Calculated properties

Experimentally, Ni3Ta (I4/mmm) has a volume of 12.26 Å³/atom (diffraction).
Task: estimate the DFT-r2SCAN result for TiAl3-type Ni3Ta.
Answer: atomic volume 12.0 Å³/atom

Q: What does DFT-r2SCAN give for Zn3Cu2Ti (P6_3/mmc)?
A: The imaginary part of the interband dielectric function at 0.5 eV is 85, the imaginary part of the interband dielectric function at 0.75 eV is 53, the imaginary part of the interband dielectric function at 1 eV is 31, the imaginary part of the interband dielectric function at 1.25 eV is 26, the imaginary part of the interband dielectric function at 1.5 eV is 20 and the imaginary part of the interband dielectric function at 2 eV is 13.

Q: What does DFT-r2SCAN give for Ba2AuZn7 (P-4m2)?
A: The smallest zinc–zinc separation d_min is 2.60 Å, the Au–Zn nearest-neighbor distance is 2.62 Å and the Ba–Zn nearest-neighbor distance is 3.48 Å.

Task: estimate the DFT-r2SCAN result for In8Ag4Eu (I4/mmm).
Answer: atomic volume 22.7 Å³/atom

Task: estimate the DFT-r2SCAN result for Ga6ZnMg5 (Immm).
Answer: (ρλ)_max (worst transport axis) 10.1 ×10⁻¹⁶ Ω m²

Q: What does DFT-r2SCAN give for Pt12NbTi3 (P4/mmm)?
A: The DOS at the Fermi level is 0.54 per eV per atom.

Task: estimate the DFT-r2SCAN result for CuSr2H6 (I4/mmm).
Answer: E_form -0.42 eV atom⁻¹

Q: What does DFT-r2SCAN give for AuPtNb (Cmcm)?
A: The imaginary part of the interband dielectric function at 0.5 eV is 74, the imaginary part of the interband dielectric function at 0.75 eV is 56, the imaginary part of the interband dielectric function at 1 eV is 47, the imaginary part of the interband dielectric function at 1.25 eV is 40, the imaginary part of the interband dielectric function at 1.5 eV is 36 and the imaginary part of the interband dielectric function at 2 eV is 23.

Task: estimate the DFT-r2SCAN result for MgSi (P21/m).
Answer: imaginary part of the interband dielectric function at 0.5 eV 14, imaginary part of the interband dielectric function at 0.75 eV 13, imaginary part of the interband dielectric function at 1 eV 17, imaginary part of the interband dielectric function at 1.25 eV 18, imaginary part of the interband dielectric function at 1.5 eV 23 and imaginary part of the interband dielectric function at 2 eV 21

Task: estimate the r2SCAN+rVV10 shifted to the HSE06 gap result for C12H36Br8N6O2Pd3 (P-1).
Answer: lowest photon energy with direct absorption coefficient α_dir ≥ 1 μm⁻¹ 3.15 eV, computed optical absorption onset relative to Eg 0.12 eV, lowest photon energy with direct absorption coefficient α_dir ≥ 10 μm⁻¹ 3.97 eV, direct absorption coefficient at 589 nm 0.00 per μm and ideal solar cell efficiency for a 0.5 μm thick absorber with direct absorption only 3.2 %

Task: estimate the DFT-r2SCAN result for RbHIF7 (P-1).
Answer: main component Vzz of the EFG tensor at Rb 2.12 ×10²¹ V/m², EFG asymmetry parameter η at the Rb site 0.73, modulus of the rubidium nuclear quadrupole coupling e²Qq/h 6.85 MHz, highest Rb NQR frequency 3.72 MHz, main component Vzz of the EFG tensor at H 1.99 ×10²¹ V/m² and EFG asymmetry parameter η at the H site 0.02

As measured, BaSO4 (Pnma) has a field gradient asymmetry of 0.68 (for S, by solid-state NMR).
Q: What does DFT-r2SCAN give for BaSO4 (P21/c)?
A: The main component Vzz of the EFG tensor at Ba is 5.41 ×10²¹ V/m², the EFG asymmetry parameter η at the Ba site is 0.70, the modulus of the barium nuclear quadrupole coupling e²Qq/h is 30.9 MHz, the highest Ba NQR frequency is 16.7 MHz, the main component Vzz of the EFG tensor at S is 0.71 ×10²¹ V/m² and the EFG asymmetry parameter η at the S site is 0.37.

Q: What does r2SCAN+rVV10 shifted to the HSE06 gap give for Sr8Sb5Br (I-4)?
A: The computed optical absorption onset relative to Eg is 0.24 eV, the lowest photon energy with direct absorption coefficient α_dir ≥ 10 μm⁻¹ is 2.17 eV, the direct absorption coefficient at 589 nm is 6.8 per μm and the ideal solar cell efficiency for a 0.5 μm thick absorber with direct absorption only is 23.9 %.

Task: estimate the r2SCAN shifted to the HSE06 gap result for BaNd2BeO5 (P21/c).
Answer: long-wavelength refractive index 2.02, ion-clamped dielectric constant 4.07, n(589 nm) 2.05, Δn(λ → ∞) 0.034, birefringence at a wavelength of 589 nm 0.036 and Vd 44

Q: What does r2SCAN+rVV10 give for AgAcSrS3 (Cmcm)?
A: The main component Vzz of the EFG tensor at Ac is 7.02 ×10²¹ V/m² and the EFG asymmetry parameter η at the Ac site is 0.35.

Task: estimate the DFT-r2SCAN result for Cu3Pd2Y (P6/mmm).
Answer: E_form -0.46 eV atom⁻¹

Task: estimate the DFT-r2SCAN result for RuZnSr2O6 (P2_1/c).
Answer: site-resolved magnetic moment (Ru) 1.08 Bohr magnetons

Task: estimate the DFT-r2SCAN result for Ga4MgCa5 (P4/mmm).
Answer: mean atoms-in-molecules (AIM) basin volume for Ca 15.5 Å^3, mean atoms-in-molecules (AIM) basin volume for Mg 38.3 Å^3 and mean atoms-in-molecules (AIM) basin volume for Ga 35.0 Å^3

Q: What does DFT-r2SCAN give for WLiNa3O5 (P-1)?
A: The elastic stiffness C24 is 6.3 GPa, the elastic stiffness C25 is -3.6 GPa, the elastic stiffness C26 is 0.0 GPa, the elastic stiffness C34 is -1.0 GPa, the elastic stiffness C35 is -33.2 GPa and the elastic stiffness C36 is 7.9 GPa.

Task: estimate the DFT-r2SCAN result for Rb2KCdF6 (P-1).
Answer: magnetic moment 0.10 μB/atom

Q: What does DFT-r2SCAN give for Hg2AcF8 (I422)?
A: The magnetisation μ0M is 0.061 T and the P(EF) is -100 %.

Task: estimate the DFT-r2SCAN result for Zn2Cu2Ca3Si4 (Immm).
Answer: (ρλ)_max (worst transport axis) 41.0 ×10⁻¹⁶ Ω m²

Task: estimate the r2SCAN+rVV10 shifted to the HSE06 gap result for C6H20I4N2O2Pb (P2_1/c).
Answer: computed optical absorption onset relative to Eg 0.03 eV, lowest photon energy with direct absorption coefficient α_dir ≥ 10 μm⁻¹ 3.09 eV, direct absorption coefficient at 589 nm 0.00 per μm and ideal solar cell efficiency for a 0.5 μm thick absorber with direct absorption only 10.7 %

Task: estimate the DFT-r2SCAN result for Al2Au3Mg3 (P6_3/mcm).
Answer: modulus of rigidity (G) 40.9 GPa, Young's modulus 107 GPa, Poisson's ratio 0.31, density ρ 8.37 g/cm³, incompressibility K 93.1 GPa and elastic anisotropy index Aᵁ 0.06